Computed values

Within DFT (PBEsol), delafossite ScCuO2 (space group R-3m) (-1.2% uniaxial strain along [0001]) is found to have an energy relative to the unstrained structure of 1.817 meV/atom and a uniaxial normal stress (compression negative) of -3.723 GPa. InAlS2 (space group C2/c) was studied in DFT (PBEsol), where its harmonic average of the effective mass of holes over crystal directions equals 0.502 m_e, its arithmetic mean of the Voigt and Reuss shear moduli equals 11.67 GPa, its Young's modulus E in the Hill approximation equals 30.09 GPa, its Poisson's ratio (Hill) equals 0.289 and its polycrystalline longitudinal elastic wave velocity vl equals 3.271 km/s. Within ωB97X, Bi3SbS3Te3 (space group Pm) is found to have a theoretical minimum direct energy gap of 4.732 eV. Within PET-OMat-S (machine-learned potential), ReGa (space group P2₁3) is found to have a V/N of 15.0 Å3/atom. WSi3O8 (space group Immm) was studied in MS-B86bl (remark: doubtful: it includes the strain energy of another functional's geometry), where its heat of formation equals -2.08 eV/atom. Within DFT (PBEsol), Fr2BaSrF6 (space group Fm-3m) is found to have a heat of formation of -3.34 eV/atom. Within DFT-LDA, Y₂CBr₂ (space group R3̄m) is found to have a V/N of 22.2 Å3/atom. Nb₂RuCu (space group P4/mmm) was studied in DFT (PBEsol) (remark: without LO-TO splitting), where its top zone-centre optical mode equals 262 cm-1. ZnBiI (space group Cmcm) was studied in rVV10 (remark: without LO-TO splitting), where its top zone-centre optical mode equals 175 cm-1. InCdGaF₆ (space group P312) was studied in DFT (r2SCAN), where its CBM effective mass equals 0.52 m_e. Within vdW-DF2, tetragonal PbTiO3 (space group P4mm) (remark: doubtful: it relaxed to a cell whose proportions differ from the given one's by over 8%) is found to have a V/N of 14.8 Å3/atom. Experiment gives it a volume of 12.62 Å³/atom (298 K, diffraction). Mn3HgTe4 (space group P1) was studied in PBEsol+DMFT, where its highest long-lived on-site d-electron moment in the paramagnetic (PM) phase equals 4.809 μB and its largest equal-time local magnetic moment of any d shell equals 4.829 μB.